compound & space group & theory & result & observed \\
\hline
orthorhombic CsPbBr3 & Pnma & r²SCAN with spin-orbit coupling & valence-band-edge spin splitting calculated with r²SCAN 0.000 meV; α_R (VBM, r2SCAN) 0.00 eV Å; r2SCAN spin splitting at the conduction band minimum 0.000 meV; α_R (CBM, r2SCAN) 0.00 eV Å; valley splitting at the valence band maximum (r2SCAN) 0.000 meV & - \\
CoMoTeO6 & P21212 & PBE & V/N 14.0 Å3/atom & volume 13.04 Å³/atom (298 K, diffraction) \\
Be2Li3B & R-3m & r2SCAN & formation energy 0.07 eV atom⁻¹ & - \\
SrCaRu4As4 & P4/mmm & r2SCAN & mass per unit volume 7.27 g/cm³; energy relative to competing phases 2 meV per atom; cohesion energy 4.81 eV atom⁻¹; total density of states (TDOS) at E_F 0.31 per eV per atom & - \\
chalcopyrite beryllium silicon nitride & I-42d & r²SCANh & formation energy -1.42 eV atom⁻¹ & - \\
NaGeB3 & R-3m & r2SCAN & formation energy -0.10 eV atom⁻¹ & - \\
Li2SiO3 & P31 & r2SCAN & formation energy -2.70 eV atom⁻¹ & Li2SiO3 (orthorhombic, Cmc21): formation enthalpy -1649.5 kJ/mol (298.15 K) \\
CaFe2O4 & Fd-3m & r²SCAN+U & formation energy -2.11 eV atom⁻¹ & CaFe2O4 (Pnma): formation enthalpy -363.37 kcal/mol (298 K) \\
BiY2As & I4_1/amd & r2SCAN & total magnetic moment per atom 0.00 μB/atom & - \\
Ni7O8 & C2/m & r²SCAN+U & formation energy -1.11 eV atom⁻¹ & - \\
MnCuK2Cl6 & Pbam & r²SCAN+rVV10 & current spin polarization P (maximized over direction) 0.0 %; maximum altermagnetic spin splitting 0.00 eV; average AM spin splitting 0.000 eV; energy gain of the most stable altermagnetic configuration over the lowest non-altermagnetic one -39.0 meV per magnetic atom & - \\
Cs3BaCa2Bi3 & Pmmn & r²SCAN+rVV10 & total magnetic moment per atom 0.00 μB/atom & - \\
Cl3AsF6 & P2/c & r²SCAN+D4 & V/N 16.9 Å3/atom & Cl3AsF6 (P21/c): volume 17.96 Å³/atom (130 K, diffraction) \\
KFe2F7 & I4/mmm & PBE & mass per unit volume 3.43 g/cm³; energy relative to competing phases 93 meV per atom; cohesion energy 4.15 eV atom⁻¹ & - \\
Gd6S11 & C2 & PBE & maximum magnetic moment on an individual atom 6.89 Bohr magnetons; μ_0M_s 0.00 T; energy gain of the FM state over the most stable alternative spin configuration -3 meV per magnetic atom & - \\
Sr2ScUO6 & Fm-3m & r2SCAN & V/N 14.8 Å3/atom & - \\
TaTiLaO6 & P-31c & HSE06 & total magnetic moment per atom 0.00 μB/atom & - \\
LuBiB2O6 & P-1 & r2SCAN & total magnetic moment per atom 0.00 μB/atom & - \\
NaCu3Te2 & R-3m & HSE06 & computed direct gap E_g^dir 1.04 eV & - \\
HgUSe & I4/mmm & PBE & V/N 24.3 Å3/atom & - \\
SnPtHo & P-62m & PBE & mass per unit volume 12.18 g/cm³; energy relative to competing phases -127 meV per atom; total density of states (TDOS) at E_F 0.33 per eV per atom & - \\
ScCuBaS3 & Cmcm & r²SCAN+rVV10 & mass per unit volume 4.50 g/cm³; energy relative to competing phases -76 meV per atom; cohesion energy 5.22 eV atom⁻¹ & - \\
ZnMg2Gd6 & I4/mmm & PBE & mass per unit volume 6.72 g/cm³; energy relative to competing phases 16 meV per atom; cohesion energy 3.02 eV atom⁻¹; total density of states (TDOS) at E_F 1.21 per eV per atom & - \\
FeCrB8 & P2_1/c & PBE & mass per unit volume 4.40 g/cm³; cohesion energy 6.13 eV atom⁻¹; total density of states (TDOS) at E_F 0.21 per eV per atom & - \\
Au2KCsCl6 & I-4m2 & r²SCAN+rVV10 & V/N 28.3 Å3/atom & - \\
Pt2P & I4/mmm & PBE & shear modulus 53 GPa; E 145 GPa & - \\
HfLuSbO6 & P2/c & an optimally tuned hybrid (PBE-based, with a spin-orbit correction) & offset of the lowest direct gap above the band gap, calculated with the optimally tuned hybrid 0.00 eV & - \\
Cr2Fe3CuS8 & Imm2 & r2SCAN & V/N 17.4 Å3/atom & - \\
BeNa2SiO4 & Pmn2_1 & r2SCAN & V/N 10.7 Å3/atom & BeNa2SiO4 (Pca21): volume 10.51 Å³/atom (diffraction) \\
Re3TlSe5 & P-1 & HSE06 & computed direct gap E_g^dir 0.82 eV & - \\
MnCsO2 & Cmcm & r²SCAN+rVV10 & V/N 21.6 Å3/atom & - \\
2H-tantalum(IV) telluride & - & rev-vdW-DF2 & total magnetic moment per atom 0.00 μB/atom & - \\